At the LDA level, TiPtS2Se2 (C2/m, No. 12) shows a mean atomic volume of 19.4 Å³/atom.
At the PBEsol level, Li6SbBi (R-3m, No. 166) (-0.5% biaxial strain in the (0001) plane) shows a mean atomic volume of 17.5 Å³/atom.
At the PBEsol level, RbCaInP2 (P-4m2, No. 115) (+1.2% biaxial strain in the (001) plane) shows an ε⊥ (normal to the (001) plane) of -0.659 %.
At the LAK level, a two-dimensional (2D) nanosheet of GeSb2Te4 shows a calculated band gap of 0.86 eV.
At the rVV10 level, Sc2Ge2Se2S3 (P3m1, No. 156) (+1% biaxial strain in the (0001) plane, other dimensions held) shows a calculated band gap of 0.95 eV.
At the r2SCAN level, TiNb2CN2 (P3m1) shows a formation enthalpy of -1.19 eV/atom.
According to LDA, Ba2OS (R-3m, No. 166) (-1% biaxial strain in the (0001) plane) has a strain energy of 1.721 meV per atom and an avg. in-plane stress (+ = tension) of -1.020 GPa.
At the SevenNet-0 (machine-learned potential) level, KYHf2O6 (Amm2, No. 38) shows a frequency of the lowest Γ-point optical mode (negative values denote imaginary frequencies) of -54.62 cm-1.
At the PBEsol level, Ge5Si3 (R3m, No. 160) shows a formation enthalpy of 0.01 eV/atom.
At the MACE-MPA-0 (machine-learned potential) level, PrBi2O4Cl (P4/mmm, No. 123) shows a mean atomic volume of 18.2 Å³/atom. In experiments on it, the volume is 17.28 Å³/atom (diffraction).
According to PBE, hcp Sn (P63/mmc) has a mean atomic volume of 28.6 Å³/atom. In the lab, Sn (I41/amd) shows a volume of 27.06 Å³/atom (298 K, diffraction).
At the SCAN level, Ag3Ga3Sn2 (Pmm2, No. 25) shows an electronic density of states near the Fermi level (within about 0.2 eV) of 0.374 states/eV per atom.
According to PET-OMAD-S+D3(BJ) (machine-learned potential), SnPtS4 (P-3m1) (remark: doubtful: it relaxed to a cell whose proportions differ from the given one's by over 8%; without LO-TO splitting) has a maximum zone-center phonon frequency (no LO-TO splitting) of 338 cm-1.
At the PBEsol level, Na2PdC2 (P-3m1, No. 164) shows a frequency of the lowest Γ-point optical mode (negative values denote imaginary frequencies) of 88.94 cm-1.
At the PW91 level, TiNbSi2 (Pmm2, No. 25) shows an electronic density of states near the Fermi level (within about 0.2 eV) of 0.583 states/eV per atom and an average Fermi velocity of 4.591 10⁵ m/s.
At the PBE level, Ir2ZnSi2 (P-3m1, No. 164) (+1% biaxial strain in the (0001) plane) (remark: doubtful) shows a c-axis length of 5.310 Å and an ε⊥ (normal to the (0001) plane) of -2.665 %.
At the GW (G₀W₀@PBEsol) level, wurtzite AlAs (-0.75% uniaxial strain along [1-100]) shows a calculated direct band gap of 2.608 eV. When unstrained AlAs (zincblende, F-43m) is measured, the smallest direct gap is 3.0 eV.
According to SCAN, Zr3TaS8 (P2/m) (remark: doubtful: it includes the strain energy of another functional's geometry) has a formation enthalpy of -1.61 eV/atom.
According to r2SCAN, KYNb2O6 (P4/mmm, No. 123) has an electronic density of states near the Fermi level (within about 0.2 eV) of 0.303 states/eV per atom.
At the PBEsol level, MgS (P63mc) shows an electron effective mass m* of 0.25 m_0.
At the GFN1-xTB (tight binding) level, Ga3PAs2 (Imm2, No. 44) (-2.25% uniaxial strain along [001]) shows a strain energy of 2.211 meV per atom and a uniaxial normal stress (compression negative) of -1.311 GPa.
According to PBE+U, K2V2B2O7 (P-31c, No. 163) has a maximum atom-resolved spin moment of 1.860 μ_B.
At the r2SCAN+D3(BJ) level, Mo4SSe7 (Pm, No. 6) (+1.5% biaxial strain in the (001) plane) shows a mean atomic volume of 20.6 Å³/atom.
At the LDA level, NbN (Fm-3m) shows a K0 of 344 GPa. In experiments on it, the bulk modulus is 319 GPa (on a polycrystal).